- CoPtNi in I4mm: GGA-PBE cell volume per atom 12.7 Å³ per atom
- beta-germanium(IV) nitride, +1% biaxial strain in the (0001) plane: PBE0@PBE calculated minimum direct band gap 3.933 eV
- Al₂BiLaO₆ in R32: GGA-PBEsol a 5.356 angstrom, unit cell dimension c 13.00 angstrom, density ρ 7.681 g/cm3, average nearest-neighbour interatomic distance 2.007 angstrom, shortest Al–neighbor distance in the first coordination shell 1.900 angstrom, distance from aluminum to the furthest atom in its first coordination sphere 1.911 angstrom
- elemental silver (Ag): PET-OMAD-S (machine-learned potential) cell volume per atom 16.6 Å³ per atom; vs expt.: volume 17.05 Å³/atom (293 K, diffraction)